Simulation summary

Mo2ZnO4 (space group Fd-3m) (+1.5% uniaxial strain along [110]) was studied in PBEsol, where its volume equals 10.9 Å³/atom.
Experimentally, Sb2GeTe4 (phase not stated) has a formation enthalpy of -92 kJ/mol. Sb2GeTe4 (space group I-4m2) was studied in PBEsol, where its ΔEf equals -0.01 eV atom⁻¹.
Within SevenNet-l3i5 (machine-learned potential), Al4CuMn3 (space group Pmmm) (+2.4% equibiaxial strain in (001)) is found to have a volume of 13.1 Å³/atom.
Experiment gives unstrained AuTi (Pm-3m) a volume of 17.23 Å³/atom (diffraction). B11 AuTi (space group P4/nmm) (-1.5% equibiaxial strain in (110)) was studied in AM05, where its volume equals 16.1 Å³/atom.
Within HSE06, In3AlSbP2As (space group Ima2) is found to have a computed Eg (direct) of 0.748 eV.
Au8Zn2In (space group C2/m) was studied in WC, where its electronic DOS in a window of about ±0.4 eV centered on the Fermi energy equals 0.271 states/eV per atom.
ordered Cd0.375Hg0.625O (space group P1) (at a pressure of 8 GPa) was studied in r²SCAN+D3(BJ) (remark: doubtful), where its conduction-band effective mass equals 2.60 m_0.
C2H12Ga2N2 (space group P21/c) (at a pressure of 8 GPa) was studied in r²SCAN+D3(BJ), where its harmonic mean of the directional hole effective masses equals 1.460 m_0.
AlCd3Pd4 (space group I4/mmm) was studied in MACE-MPA-0 (machine-learned potential), where its lowest zone-center optical phonon frequency (negative if imaginary) equals 73.98 cm^-1.
Within PBEsol, Al2PtFe4 (space group R-3m) (at a pressure of 2 GPa) is found to have a total magnetic moment per atom of 1.17 μ_B/atom.
Within PBEsol, KGaPbS4 (space group I-4) is found to have a conduction-band effective mass of 0.63 m_0.
Within LDA, ilmenite CdSnO3 (space group R-3) (+1% uniaxial strain along [11-20]) is found to have a strain energy per atom of 0.708 meV atom⁻¹ and a stress along the uniaxial loading direction (positive for tension) of 1.796 GPa.
Within PBEsol, SnRhTiLi (space group F-43m) (lattice fixed to that of LiZrRhSn) is found to have a K0 of 93 GPa.
Within r2SCAN, Zn2NiSc3 (space group P-3m1) (at a pressure of 6 GPa) is found to have a volume of 16.5 Å³/atom.
Within r2SCAN, HgCd2MgS4 (space group I-42m) (uniaxial [100] strain of -0.8%) is found to have a conduction-band effective mass of 0.18 m_0.
Within r2SCAN, MgSr2O2I2 (space group C2/m) (+2% equibiaxial strain in (001)) is found to have a volume of 25.5 Å³/atom.
Within PET-OMat-S (machine-learned potential), Sc5S6 (space group C2/m) (remark: without LO-TO splitting) is found to have a highest optical phonon frequency at Γ of 331 cm^-1.
Experiment gives unstrained TaS2 (P63/mmc) a = 3.317, c = 12.11 Å (powder XRD). Experiment gives unstrained TaS2 (hexagonal, P63/mmc) a density of 6.86 g/cm³. Within r²SCAN+D3(BJ), 2H-tantalum disulphide (space group P63/mmc) (uniaxial [1-100] strain of +2.4%) is found to have an a-axis length of 3.373 angstrom, a lattice constant c of 12.07 angstrom, a crystallographic density Dx of 6.952 g/cm^3, an average nearest-neighbour interatomic distance of 2.465 angstrom, a shortest center-to-vertex distance in the S coordination polyhedron of 2.465 angstrom and a d_max from S to its first coordination shell of 2.489 angstrom.
ordered W0.75Mo0.25O3 (space group I4mm) (-2% equibiaxial strain in (110)) was studied in HSE06, where its computed Eg (direct) equals 1.470 eV, its strain energy per atom equals 8.695 meV atom⁻¹ and its mean in-plane stress (negative in compression) equals -4.926 GPa.
InPd2Hf (space group P4/mmm) was studied in HSE06, where its electronic DOS in a window of about ±0.2 eV centered on the Fermi energy equals 0.370 states/eV per atom, its mean carrier speed at the Fermi energy equals 5.081 10⁵ m/s, its G_VRH equals 40.47 GPa, its Hill Young's modulus EH equals 109.5 GPa, its elastic constant C11 equals 180.2 GPa and its elastic constant C12 equals 118.6 GPa.
ZnCaSr4 (space group P4/mmm) was studied in PBEsol+D3(BJ), where its electronic DOS in a window of about ±0.2 eV centered on the Fermi energy equals 1.189 states/eV per atom.
Y4CoRh5Sn4 (space group Pm) (on the lattice of Sc4CoRh5Sn4) was studied in PBEsol, where its average nearest-neighbour interatomic distance equals 2.665 angstrom and its average distance from the Y site to its first coordination shell equals 2.939 angstrom.
Within rVV10, ReWMoNbSe8 (space group Pmm2) (-0.75% equibiaxial strain in (010)) is found to have a volume of 21.2 Å³/atom.
Within HSE06, YLaGeN2O2 (space group P3m1) is found to have a ΔEf of -1.84 eV atom⁻¹.
CdZnPbHgS4 (space group Cm) was studied in PET-OMAD-S (machine-learned potential) (remark: without LO-TO splitting), where its highest optical phonon frequency at Γ equals 300 cm^-1.
Within OFR2, Rh2Ta (space group C2/m) is found to have a computed bandgap energy of 0.00 eV.
Fe3B (space group Pnma) (+1% biaxial strain in the (010) plane) was studied in r2SCAN (remark: doubtful), where its strain energy per atom equals 2.043 meV atom⁻¹ and its mean in-plane stress (negative in compression) equals 3.281 GPa.
Within optB88-vdW, TiMoCN (space group P4/mmm) is found to have a volume of 10.2 Å³/atom.
Within r2SCAN, FeI3 (iron triiodide) (space group P-31m) is found to have a total magnetic moment per atom of 1.25 μ_B/atom.
Within r2SCAN, GaNiRu2Zr4 (space group R-3m) (uniaxial [0001] strain of -0.8%) is found to have an a-axis length of 4.644 angstrom, a lattice constant c of 22.50 angstrom, a crystallographic density Dx of 8.246 g/cm^3, an average nearest-neighbour interatomic distance of 2.757 angstrom, a shortest center-to-vertex distance in the Ga coordination polyhedron of 2.872 angstrom and a d_max from Ga to its first coordination shell of 3.252 angstrom.
MoMgCa2O6 (space group C2/m) was studied in PBEsol, where its strong-absorption onset (α = 10 μm⁻¹) equals 2.848 eV, its reflectance R at λ = 589 nm equals 19.57 %, its RI at 589 nm equals 2.587, its 589 nm extinction coefficient equals 0.000, its RI at 193 nm equals 2.141 and its 193 nm extinction coefficient equals 0.079.
CoAg2SiTe4 (space group I-42m) (+0.8% equibiaxial strain in (001)) was studied in r2SCAN, where its electronic DOS in a window of about ±0.2 eV centered on the Fermi energy equals 0.200 states/eV per atom, its spin polarisation near the Fermi level equals -90.03 %, its largest local spin magnetic moment μ_spin equals 2.314 μ_B, its strain energy per atom equals 0.531 meV atom⁻¹ and its mean in-plane stress (negative in compression) equals 0.410 GPa.